r2SCAN predicts that monoclinic Zn3SiGe2N6 (space group C2/m) (remark: doubtful) has an effective mass of electrons of 0.37 m₀.

HSE06@PBE gives HfO2 (space group Pbca) (+2.4% biaxial strain in the (001) plane) a calculated smallest direct gap of 5.794 eV. Experimentally, unstrained HfO2 (monoclinic, P21/c) has a smallest direct gap of 5.61 eV (powder, 300 K, diffuse reflectance).

PBEsol gives a free-standing 2D crystal of MoSeTe (+2.4% equibiaxial in-plane strain) a lowest zone-center optical phonon frequency (negative if imaginary) of 136.0 cm⁻¹.

rSCAN gives a sheet of NbSnS4 a calculated bandgap of 0.00 eV.

PBEsol predicts that orthorhombic Mg2CdZn2Te5 (space group Imm2) has a calculated bandgap of 1.37 eV.

BLYP gives hexagonal TiRuC (space group P-62m) (keeping the ZrRuC lattice) a near-Fermi-level density of states (DOS, window half-width ≈ 0.2 eV) of 0.704 states/eV per atom.

GLLB-SC gives monoclinic Pb4Zn2SeTe5 (space group Pm) (remark: doubtful) a mh* (harmonic average over directions) of 0.576 m₀.

optB88-vdW predicts that rhombohedral PtTe (space group R-3m) (-2.4% (10-10) biaxial strain) has a cell volume per atom of 23.7 Å^3/atom. Measurements on unstrained PtTe (R-3m) find a volume of 22.65 Å³/atom (diffraction).

PET-OMAD-S (machine-learned potential) gives Al2AsSb (space group R3m) a lowest zone-center optical phonon frequency (negative if imaginary) of 58.94 cm⁻¹.

SevenNet-l3i5+D3(BJ) (machine-learned potential) predicts that orthorhombic Mg4CdO5 (space group Immm) has a lowest zone-center optical phonon frequency (negative if imaginary) of 100.7 cm⁻¹.

r2SCAN predicts that tetragonal HfCrN2 (space group P4/mmm) has a total magnetic moment per atom of 0.77 Bohr magnetons per atom.

AM05 predicts that Ta3NbNi8 (space group P3m1) (+4.5% shear strain between [0001] and [1-100]) has a near-Fermi-level density of states (DOS, window half-width ≈ 0.4 eV) of 1.272 states/eV per atom.

PBE predicts that hexagonal Hf5CuSn3 (space group P63/mcm) (+2.4% [0001] uniaxial strain) has a near-Fermi-level density of states (DOS, window half-width ≈ 0.4 eV) of 0.721 states/eV per atom.

PET-MAD-S 1.6 (machine-learned potential) predicts that rhombohedral HfTa2Nb2C5 (space group R-3m) (remark: without LO-TO splitting) has a top zone-centre optical mode of 637 cm⁻¹.

PET-OMat-S (machine-learned potential) gives tetragonal CaMnFeP2 (space group I-4m2) a cell volume per atom of 14.7 Å^3/atom.

r2SCAN predicts that L12 Pt3Ge (space group Pm-3m) has a near-Fermi-level density of states (DOS, window half-width ≈ 0.2 eV) of 0.362 states/eV per atom, an average electron speed at the Fermi level of 3.312 10⁵ m/s, a GH of 52.10 GPa, a Young's modulus (Voigt–Reuss–Hill average) of 145.3 GPa, a second-order elastic constant C11 of 287.3 GPa and a second-order elastic constant C12 of 201.0 GPa.